intermetallic MoFePtNi, thin film exposing the (100) face, approximately 7 Å thick, with Cr on the outermost Fe sites
functional: optPBE-vdW
calculated bandgap energy: 0.00 eV

KSb4F13 [I-4], neutral vacancy on the F sublattice (site 3 of 4), 36 atoms per supercell
functional: DD-r2SCANH
calculated highest occupied to lowest unoccupied eigenvalue gap: 4.513 eV
net spin magnetization integrated over the cell: 1 Bohr magnetons
maximum site-projected spin moment: 0.145 Bohr magnetons

intermetallic Au4In5Sn3 [I-42m]
functional: PBEsol
density of states within about 0.4 eV of the Fermi energy: 0.351 states/eV per atom

intermetallic Mg2Ni3In3 [P63/mcm], Cd substituting for In, 1 in every 12 substituted
functional: r2SCAN+SOC
energy of substitution: 0.55 eV

intermetallic TiAl7 [C2/m], Ta substituting for Ti, 1 in every 9 substituted
functional: r²SCAN
remark: doubtful
density of states within about 0.4 eV of the Fermi energy: 0.457 states/eV per atom

intermetallic FePdNi4 [C2/m]
functional: EAM (force field)
lowest zone-center optical phonon frequency (negative if imaginary): 131.7 cm⁻¹

hafnium platinum indium antimonide Hf2Pt2InSb [I-42d], (110) facet, 4.5 Å thick film
functional: r²SCAN
IP: 4.13 eV

Sc4CS3 [I4/mmm]
functional: r²SCAN
B_0: 111 GPa

Sc2CuSi3 [Fmmm], Ti substituting for Sc (next to 2 Cu and 10 Si), 1 in 12
functional: PBEsol
energy of substitution: 0.92 eV

intermetallic BaIr2In5(100) surface [Immm], 6.5 Å thick film
functional: CHGNet 0.3.0 (machine-learned potential)
γ_surf: 0.46 J/m²

intermetallic Mg2YNi, thin film exposing the (001) face, ≈12-Å-thick layer with the outermost Mg substituted by Cd, indices in the ordered crystal's lattice basis
functional: r²SCAN
density of states within about 0.2 eV of the Fermi energy: 0.539 states/eV per atom

intermetallic TaAu5(100) surface [C2/m], 17.9 Å thick film
functional: r²SCAN
γ_surf: 1.00 J/m²

Ga4N3P [I-42m]
functional: HSE06
calculated largest spacing between adjacent energy levels near the Fermi level: 1.752 eV
calculated highest occupied to lowest unoccupied eigenvalue gap: 1.752 eV

Sc5GeS5 [C2/m], N substituting for S (site 2 of 3), 1 in every 20 substituted
functional: r²SCAN
density of states within about 0.4 eV of the Fermi energy: 0.195 states/eV per atom

Au2Cu8Si [C2/m], (100) surface, 12.7 Å film
functional: HISS
density of states within about 0.2 eV of the Fermi energy: 0.238 states/eV per atom

fergusonite lutetium orthotantalate [C2/c], Co substituting for Ta, 1 in every 4 substituted
functional: r²SCAN
net spin magnetization integrated over the cell: 2 Bohr magnetons
maximum site-projected spin moment: 1.185 Bohr magnetons

intermetallic Hf2MnRh(110) surface [P4/mmm], 6.7 Å thick film
functional: HSE06
remark: doubtful: it includes the strain energy of another functional's geometry
γ_surf: 1.81 J/m²

intermetallic VMo4Sn [Cmmm]
functional: AM05
remark: doubtful: it includes the strain energy of another functional's geometry
ΔE_f: 0.09 eV/atom

intermetallic Mg8Ag2In [Imm2]
functional: MACE-MPA-0 (machine-learned potential)
lowest zone-center optical phonon frequency (negative if imaginary): 27.05 cm⁻¹

hcp yttrium [P63/mmc], substitutional Zr, 1 in every 36 substituted
functional: TM
remark: doubtful: it includes the strain energy of another functional's geometry
energy of substitution: 0.43 eV

MnFeCo3Ni2Pd [P-1]
functional: PBEsol
average volume per atom: 11.3 Å³ per atom

silver nickel oxide, thin film exposing the (100) face, ≈10-Å-thick layer with the outermost O substituted by Se, indices in the ordered crystal's lattice basis
functional: r²SCAN
density of states within about 0.2 eV of the Fermi energy: 0.124 states/eV per atom
spin polarization near the Fermi level: 38.51 %
maximum site-projected spin moment: 1.355 Bohr magnetons

intermetallic FeCo4Pd6Cu [Pmm2]
functional: MACE-MPA-0 (machine-learned potential)
polycrystalline shear modulus in the Voigt-Reuss-Hill approximation: 78.92 GPa
aggregate Young's modulus Y (VRH): 205.5 GPa
highest phonon frequency at q = 0 for the cell used in the calculation: 235.2 cm⁻¹
Hill-averaged Poisson ratio: 0.302
isotropic aggregate V_P: 5.247 km s⁻¹
polycrystalline transverse sound velocity: 2.795 km s⁻¹

alpha-titanium [P63/mmc], substitutional Cu, 1 in every 36 substituted
functional: HSE06
density of states within about 0.4 eV of the Fermi energy: 0.662 states/eV per atom

intermetallic ThCd2(10-11) surface [P6/mmm], 8.0 Å thick film
functional: PBEsol
γ_surf: 1.09 J/m²

NiZrGeAs [P4/nmm], (100) surface, 7.4 Å film
functional: r²SCAN
work function Φ: 4.50 eV

molybdenum monophosphide [P3m1], Zr substituting for Mo, 1 in every 18 substituted
functional: HSE06
energy of substitution: -0.70 eV

W3MoS8 [P-6m2], neutral S-on-Mo antisite, 48-atom cell
functional: GFN1-xTB (tight binding)
remark: doubtful: it relaxed to a cell whose proportions differ from the given one's by over 8%
calculated largest spacing between adjacent energy levels near the Fermi level: 0.432 eV
calculated highest occupied to lowest unoccupied eigenvalue gap: 0.000 eV
observed: Mo0.25W0.75S2 (alloy, P63/mmc): band gap = 2.27 eV (1 layer, 300 K, scanning tunnelling spectroscopy)

GaBAs2 [P3m1], neutral B-on-Ga antisite (site 1 of 3), 48-atom cell
functional: HISS+SOC
calculated largest spacing between adjacent energy levels near the Fermi level: 1.155 eV
calculated highest occupied to lowest unoccupied eigenvalue gap: 1.155 eV

intermetallic Sr3MgIn(010) surface [Cmcm], 11.0 Å thick film
functional: HSE06
calculated bandgap energy: 0.00 eV

magnesium zinc nitride Mg2ZnN2 [C2/m], (100) facet, 13.9 Å thick film
functional: PBEsol
calculated min. direct gap: 0.585 eV

CdHg3Se2Te2 [R3m]
functional: PBEsol
C44: 12.16 GPa
Hill-averaged Poisson ratio: 0.362
isotropic aggregate V_P: 2.941 km s⁻¹
polycrystalline transverse sound velocity: 1.368 km s⁻¹
elastic-constant Debye temperature T_D: 145.2 K